Simulation summary

- KNiAu3C6N6 (space group P312): HSE06 computed band gap 2.86 eV
- PtZr3S6Se2 (space group R-3m), +1.6% uniaxial strain along [0001]: PBEsol energy relative to the unstrained cell 1.120 meV/atom, uniaxial stress, positive in tension 1.063 GPa
- cubic Fe₃Zn (space group Fm3̄m, cubic): r2SCAN lowest optical phonon at the zone centre (negative if imaginary) 202.2 cm⁻¹
- hexagonal lead telluride (space group P6₃/mmc, hexagonal): MACE-MPA-0 (machine-learned potential) volume 35.8 Å³/atom; vs lab value: PbTe (Fm-3m): volume = 33.90 Å³/atom (diffraction)
- CaYSe2 (space group R-3m): WC reflectance at 589 nm 8.135 %, refractive index at 589 nm 1.590, extinction coefficient at 589 nm 0.464, refractive index at 193 nm 2.012, extinction coefficient at 193 nm 2.088
- trigonal Pb₂Sb₂S₃Po₂ (space group P3̄m1, trigonal): r2SCAN+rVV10 formation energy -0.40 eV/atom
- C20H14N2O8 (space group P-1), at 8 GPa: SevenNet-l3i5+D3(BJ) (machine-learned potential) volume 7.3 Å³/atom; vs lab value: C20H14N2O8 (P-1) at ambient pressure: volume = 9.84 Å³/atom (296 K, diffraction)
- rhombohedral YGaB₂O₆ (space group R3̄, rhombohedral): PBEsol elastic Debye temperature 624.1 K